Simulation summary

With HSE06, we obtain for ordered MgSnAs0.5P1.5 (C2, monoclinic) a calculated VBM–CBM gap of 1.87 eV.

Calculations on the (131) surface of HfGaGe (Cmcm, orthorhombic) with r2SCAN (remark: on (131), with the saddle 0.12 eV below the gas) yield a kinetic barrier to dissociative adsorption of H2 gas with the r2SCAN meta-GGA of 0 eV.

With PBEsol, we obtain for the (11-20) surface of Ca3Pd2 (R-3, rhombohedral) a surface formation energy of 0.76 J m-2.

Calculations on MgNi4As2 (P4_2/mnm, tetragonal) with r2SCAN yield an atomic volume of 13.3 Å³ per atom.

Calculations on Sr3In3Al2 (Cmcm, orthorhombic) with r2SCAN yield a net spin moment of 0.00 μ_B/atom.

With LDA, we obtain for V5Ga2C3 (R-3m) an atomic volume of 10.7 Å³ per atom.

With a fit to the RPA's screening (on r2SCAN's bands), we obtain for wurtzite beryllium selenide (P6_3mc, hexagonal) a range-separation parameter μ of 1.27 Å⁻¹.

With r2SCAN, we obtain for the (101) surface of MnCo4Ga5 (P4/mmm, tetragonal) a surface formation energy of 1.93 J m-2.

Calculations on the (001) surface of BaSeO3 (P21/m) with HSE06, as a correction to r2SCAN+rVV10 (remark: about 0.3 eV more on a face of like energy) yield an ionisation potential at the HSE06 level of 6.28 eV and an E_vac − E_C (HSE06) of 1.16 eV.

With a Pourbaix diagram (r2SCAN, with tabulated energies of ions and oxides), we obtain for Ba3Ca2Si2N6 (C2/c) (pH: 7) a thermodynamic driving force for aqueous decomposition at pH 7 and a potential of 1.23 V of 3.65 eV atom⁻¹, a dissolved plus gaseous atom fraction on an O- and H-free basis (pH = 7, E = 1.23 V) of 100 % and a V(O-containing solid products)/V(parent) at pH 7, E = 1.23 V of 0.0.

Measurements on Pt2Si (I4/mmm) find a work function of 5.6 eV. With r2SCAN, we obtain for the (101) surface of Pt2Si (I4/mmm) a WF of 4.96 eV.

Calculations on BaSrSiS4 (P2_1/m, monoclinic) with r2SCAN+U ΔSCF, scaled to measurement yield an estimated position of the lowest-energy 4f–5d absorption of trivalent cerium of 3.16 eV.

Calculations on Ba3Ta2S7 (I4/mmm, tetragonal) with r2SCAN yield an atomic volume of 24.7 Å³ per atom.

With r2SCAN, we obtain for the (110) surface of Mn3FeAl4 (P4/mmm, tetragonal) a surface formation energy of 1.74 J m-2.

With TASK, we obtain for hexagonal potassium fluorogermanate (P6_3mc, hexagonal) a calculated difference between the minimum direct gap and the fundamental gap with the TASK functional of 0.00 eV.

With r2SCAN, we obtain for PaAs (Fm-3m) an atomic volume of 24.2 Å³ per atom.

With r2SCAN, we obtain for Rh2MnAl (Fm-3m, cubic) a ρ_calc of 8.79 g/cm³, an energy relative to the most stable decomposition products of -13 meV/atom, an E_coh of 5.27 eV atom⁻¹ and a N(E_F) of 0.47 per eV per atom.

With r2SCAN, we obtain for the (110) surface of In17Sn12 (I-43m, cubic) a CO2 adsorption energy ΔE_ads in the molecular state from r2SCAN of -0.08 eV.

With r2SCAN, we obtain for HfNbC (Imma) a G-modulus of 81 GPa and a Young's modulus of elasticity of 211 GPa.

With r2SCAN, we obtain for a dilute Sc solute in Hf2MoC3 (P-3m1) a ΔH_sol(Sc) of -1.97 eV, a Sc solution enthalpy at saturation of -0.44 eV and a relaxation volume of the Sc solute of 3.7 Å³.

Calculations on alpha-Cu3V2O8 (P-1) with r2SCAN+U yield a G-modulus of 34 GPa and a Young's modulus of elasticity of 86 GPa.

Measurements on Rh2FeSn (I4/mmm) find a saturation moment per atom of 0.76 μB (tetragonally distorted Heusler, from low-field study). Calculations on Rh2FeSn (I4/mmm) with r2SCAN yield a net spin moment of 1.03 μ_B/atom.

In experiments on Fe2B2O5 (P-1), the band gap is 3.6 eV (absorption edge from diffuse reflectance). Calculations on Fe2B2O5 (P-1) with HSE06 yield a calculated smallest direct band-gap energy E_g,dir of 3.64 eV, a ρ_calc of 3.88 g/cm³ and an energy relative to the most stable decomposition products of 14 meV/atom.

Experiment gives Zn3WN4 (Pmn21) a band gap of 4.0 eV (powder, diffuse reflectance). Calculations on wurtzite-derived Zn3WN4 with DD-RSH-CAM with spin-orbit coupling yield a calculated VBM–CBM gap of 4.25 eV.